Simulation summary

Compound & Symmetry & System & experiment & Functional & Remark & Result \\
\hline
gallium aluminum phosphide Ga$_{2}$AlP$_{3}$ & P3m1, no. 156 & - & - & GW (G0W0@PBEsol) & - & theoretical smallest direct gap 2.817 eV \\
Ge4OS3 & Pm & - & - & DFT (LDA) & - & volume 18.0 Å³ per atom \\
Mg3ZnO4 & P-43m & -1.5% biaxial strain in the (001) plane & - & DFT-PBE & - & density 3.466 g/cm³; mean distance to the nearest neighbour 1.986 Å; shortest distance from O to its first shell of neighbours 1.982 Å; longest distance from O to its first shell of neighbours 2.013 Å; strain normal to the (001) plane 2.054 % \\
wurtzite InSb & P63mc & - & InSb (F-43m): Poisson's ratio 0.298 (isotropic average of measured elastic constants), Knoop hardness 2.2 GPa, longitudinal speed of sound 3.59 km/s (293 K), transverse speed of sound 1.91 km/s (293 K); InSb (zincblende, F-43m): Debye temperature 200 K (from elastic constants) & DFT (LDA) & doubtful & elastic constant C44 17.32 GPa; Poisson's ratio (Hill average) 0.311; Vickers hardness (empirical estimate) 3.084 GPa; longitudinal speed of sound in a polycrystal 3.575 km/s; transverse speed of sound in a polycrystal 1.874 km/s; elastic Debye temperature 193.1 K \\
WReS$_{3}$Se & P3m1, no. 156 & - & - & DFT (LDA) & doubtful: it includes the strain energy of another functional's geometry & energy of formation -0.63 eV per atom \\
K$_{2}$TaSbO$_{6}$ & P4/mmm, no. 123 & - & - & DFT-r2SCAN & - & mean electron mass 0.25 electron masses \\
bismuth indium tantalum selenide BiInTa$_{2}$Se$_{8}$ & P2, no. 3 & under 2 GPa pressure & - & optB88-vdW & - & volume 25.2 Å³ per atom \\
Ga$_{3}$N$_{2}$Sb & P3m1, no. 156 & (0001) biaxial strain, ε = +0.75% & - & MS2 & - & theoretical band gap 0.00 eV \\
GeSi$_{5}$ & C2/m, no. 12 & -1.5% [001] uniaxial strain & - & AM05 & - & theoretical smallest direct gap 0.616 eV \\
B2 NbRu & Pm-3m & - & - & DFT-PBEsol & doubtful: the cell is unstable against strain in DFT & elastic constant C11 154.4 GPa; elastic constant C12 303.8 GPa; elastic constant C44 77.78 GPa \\
Ga2NP & P3m1 & - & - & DFT-PBE & - & lattice constant a 3.558 Å; lattice constant c 17.63 Å; density 4.752 g/cm³; mean distance to the nearest neighbour 2.099 Å; shortest distance from N to its first shell of neighbours 1.965 Å; longest distance from N to its first shell of neighbours 2.127 Å \\
CaPt2Cd & Fm-3m & - & - & AM05 & - & mean Fermi velocity 6.625 10⁵ m/s \\
MoOS & Cmmm, no. 65 & - & - & DFT-PBEsol & - & energy of formation -1.25 eV per atom \\
anatase-type ZrO$_{2}$ & I4$_{1}$/amd, no. 141 & - & ZrO2 (phase not stated): static permittivity 25 (approximate value) & DFT-PBE & - & static permittivity 16.8 \\
ZnNiO2 & C2/m & - & - & DFT-PBE & not the ground state; doubtful: it includes the strain energy of another functional's geometry & energy of formation -1.03 eV per atom \\
lithium gold rhenium chloride LiAuReCl$_{6}$ & R3, no. 146 & - & - & rev-vdW-DF2 & - & largest spin moment on one atom 2.254 μB \\
scandium aluminum nitride Sc$_{2}$AlN$_{3}$ & C2/m, no. 12 & - & - & DFT-PBEsol & - & theoretical band gap 0.31 eV \\
SnGe$_{2}$SiS$_{5}$ & Cm, no. 8 & - & - & DFT-PBE & - & energy of formation -0.25 eV per atom \\
In$_{3}$AsSb$_{2}$ & Imm2, no. 44 & - & - & PBE+D3(BJ) & - & energy of formation -0.09 eV per atom \\
tin oxide SnO$_{2}$ & Fd-3m, no. 227 & - & SnO2 (P42/mnm): shear modulus 101.7 GPa, Young's modulus 263 GPa (298 K) & rigid-ion Morse (force field) & - & shear modulus (Hill average) 14.16 GPa; Young's modulus (Hill average) 40.02 GPa; elastic constant C11 85.96 GPa; elastic constant C12 71.72 GPa; elastic constant C44 22.39 GPa \\
cubic Cs$_{2}$SnBr$_{6}$ & - & - & - & DFT-PBE & - & theoretical band gap 1.21 eV \\
BP & P-6m2, no. 187 & (0001)-plane biaxial strain: +2%, cell clamped out of plane & BP (F-43m): smallest direct gap 4.25 eV (film, photo- and electroreflectance) & HSE06@PBE & - & theoretical smallest direct gap 1.321 eV \\
hafnium niobium carbide Hf$_{5}$Nb$_{3}$C$_{8}$ & P4mm, no. 99 & - & - & PW91 & - & density of states within about 0.4 eV of the Fermi level 0.255 states/eV per atom \\
barium samarium manganese oxide BaSmMn$_{4}$O$_{7}$ & P1, no. 1 & - & - & PBE+U & - & energy of formation -2.49 eV per atom \\